Computed values

At the DFT (PBEsol) level, tetragonal SrTiIr (100) (P4/nmm, tetragonal) (4.3 Å thick) shows a surface energy of 1.10 J/m2.
According to r2SCAN meta-GGA, a neutral Mn_Zn center in tetragonal Zr₂MnZn (P4/mmm, tetragonal) (calculated in a cell of 32 atoms) has a density of states within about 0.4 eV of the Fermi level of 0.873 states/eV per atom.
According to PBEsol+DMFT, monoclinic TiVO₄ (001) (C2/m, monoclinic) (6.2 Å thick) has a largest lasting moment of a d shell in the paramagnet of 1.014 μB and a largest instantaneous moment of a d shell of 1.650 μB.
At the DFT (PBEsol) level, As substituting for Si in Mn5Si3-type Zr5Si3 (P63/mcm) (1 in 12) shows a density of states within about 0.4 eV of the Fermi level of 0.540 states/eV per atom.
According to OFR2, Se (Cmcm) has a density of states within about 0.2 eV of the Fermi level of 0.278 states/eV per atom.
According to HSE06 hybrid DFT, a F_O center (site 2 of 2) in orthorhombic SnO (P2₁2₁2₁, orthorhombic) (site fraction 1/16) has a calculated widest gap near the Fermi level of 0.732 eV and a calculated gap between filled and empty levels of 0.000 eV. Measurements on undoped SnO (P4/nmm) find a band gap of 0.7 eV.
According to r2SCAN meta-GGA, rhombohedral CaLa₂YIn₈ (R3m, rhombohedral) has a volume of 26.7 Å³/atom.
At the HSE12s level, monoclinic BaH₄O₂Br₂ (001) (C2/c, monoclinic) (7.6 Å thick) shows an ionization potential of 7.33 eV.
At the DFT (PBEsol) level, tetragonal Sc₅SnBi₄ (I4/m, tetragonal) shows a bulk modulus of 65 GPa.
At the r2SCAN meta-GGA level, SiSn (F-43m) shows a lattice constant a of 6.015 Å.
According to DFT (PBEsol), a neutral Bᵢ center in tetragonal Ag₇Cu (P4/mmm, tetragonal) (calculated in a cell of 32 atoms) has a density of states within about 0.4 eV of the Fermi level of 0.275 states/eV per atom.
At the r2SCAN meta-GGA level, orthorhombic WMo₂Ru₅ (Fmm2, orthorhombic) shows a lattice constant a of 5.521 Å, a lattice constant b of 8.812 Å and a lattice constant c of 9.419 Å.
At the DFT (PBEsol) level, tetragonal Lu₂Sc₄Al₂N (I4/mmm, tetragonal) shows a volume of 19.7 Å³/atom.
At the BEEF-vdW level, orthorhombic V₂FeGa (Ama2, orthorhombic) shows a density of states within about 0.2 eV of the Fermi level of 0.645 states/eV per atom.
At the r2SCAN-L level, tetragonal PdTi₂Ge₂ (100) (P4/mbm, tetragonal) (9.6 Å thick) shows a density of states within about 0.2 eV of the Fermi level of 0.980 states/eV per atom.
At the rVV10 level, tetragonal UCuPO (P4/nmm, tetragonal) shows a calculated band gap of 0.00 eV.
According to BEEF-vdW, a Pb_Bi center in tetragonal YAuBi₂ (P4/mmm, tetragonal) (site fraction 1/16) has a density of states within about 0.4 eV of the Fermi level of 0.491 states/eV per atom.
According to SevenNet-l3i5 (machine-learned potential), orthorhombic Rh₅Sn (Cmmm, orthorhombic) (remark: without LO-TO splitting) has a highest zone-center phonon of 187 cm-1.
At the r2SCAN meta-GGA level, Cs2LaBiSe4 (P2/m) shows a bulk modulus of 34 GPa.
At the r2SCAN meta-GGA level, tetragonal AgInSn₂ (110) (P4/mmm, tetragonal) (7.0 Å thick) shows a density of states within about 0.2 eV of the Fermi level of 0.345 states/eV per atom.
According to r2SCAN+SOC, As substituting for S (site 1 of 5) in ZrSn3S5Te3 (P3m1) (1 in 15) has a density of states within about 0.4 eV of the Fermi level of 0.228 states/eV per atom.
According to HSE06 hybrid DFT, monoclinic Pb₂MgCdSn₂Se₆ (C2, monoclinic) has a mean distance from Cd to its 6 nearest neighbours of 2.930 Å and a mean distance from Mg to its 6 nearest neighbours of 2.814 Å.
At the DFT-LDA level, trigonal Y₆RuIn₂ (P31m, trigonal) shows a density of states within about 0.4 eV of the Fermi level of 1.263 states/eV per atom.
According to HISS, the (001) surface of AgIn4 (I4/m) (4.9 Å film) has a calculated band gap of 0.00 eV.